Simulation summary

We ran DFT (LDA) on bcc Fe (+1% (110) biaxial strain) and found that its orbital moment of the most magnetic element is 0.056 μB, its energy relative to the unstrained cell is 2.945 meV/atom and its mean in-plane stress, positive in tension is 4.510 GPa. When AgBiS (silver bismuth sulfide) (#1) is calculated with DFT (r2SCAN), the energy of formation is -0.10 eV per atom. We ran PET-MAD-S 1.6 (machine-learned potential) on InGa5AsBi5 (#156) and found that its lowest optical phonon at the zone centre (negative if imaginary) is 23.35 cm⁻¹. We ran DFT (PBEsol) on TaB2 (tantalum boride) (#166) and found that its density of states within about 0.2 eV of the Fermi level is 0.108 states/eV per atom. When Cu4CoSi2S7 (#5) is calculated with DFT (LDA) (remark: not the ground state; doubtful: it includes the strain energy of another functional's geometry), the energy of formation is -0.49 eV per atom. When Fe5Pt6Pd intermetallic (#65) is calculated with DFT (r2SCAN), the density is 15.17 g/cm³, the mean distance to the nearest neighbour is 2.650 Å, the lattice constant a is 3.882 Å, the lattice constant b is 11.73 Å, the lattice constant c is 7.481 Å and the mean distance from the Pd site to its 12 nearest neighbours is 2.731 Å. When Ag2SiSe3 (Cmc21) is calculated with DFT (r2SCAN), the mean electron mass is 0.15 electron masses. We ran PET-MAD-S 1.6 (machine-learned potential) on Sn6Si3C (#119) (at 1 GPa) and found that its volume is 25.6 Å³ per atom. We ran PBEsol+DMFT on PdCuAsO (#129) and found that its largest lasting moment of a d shell in the paramagnet is 0.392 μB, its largest instantaneous moment of a d shell is 0.862 μB and its mass enhancement of the quasiparticles is 1.769. We ran PET-OMat-S (machine-learned potential) on Ba3PdO4 (barium palladium oxide) (#167) and found that its shear modulus (Hill average) is 10.33 GPa, its Young's modulus (Hill average) is 29.46 GPa, its elastic constant C11 is 93.29 GPa, its elastic constant C12 is 87.07 GPa, its elastic constant C13 is 38.71 GPa and its elastic constant C33 is 95.09 GPa. When CoAg5 intermetallic (#65) is calculated with SevenNet-l3i5 (machine-learned potential) (remark: not the ground state), the volume is 17.0 Å³ per atom. When AgGaS2 (silver gallium sulfide) (#156) (ε_[11-20] = +3%, uniaxial) is calculated with PET-OMat-S (machine-learned potential), the volume is 19.7 Å³ per atom. Experiment gives unstrained AgGaS2 (I-42d) a volume of 21.15 Å³/atom (diffraction). When ScTlSe2O8 (P-3m1) is calculated with hybrid DFT (HSE06), the calculated band gap is 5.77 eV. When TiV3Cr8 intermetallic (#115) is calculated with PBEsol+DMFT, the largest lasting moment of a d shell in the paramagnet is 0.265 μB, the largest instantaneous moment of a d shell is 1.956 μB and the mass enhancement of the quasiparticles is 1.270. When C4HN5 (#14) is calculated with r2SCAN+D3(BJ)-ATM, the volume is 12.4 Å³ per atom. In experiments on C4HN5 (P21/c), the volume is 12.52 Å³/atom (110 K, diffraction). When Sn5CdTe6 (tin cadmium telluride) (#12) (ε_[010] = +2%, uniaxial) is calculated with PET-OMat-S (machine-learned potential), the volume is 32.4 Å³ per atom.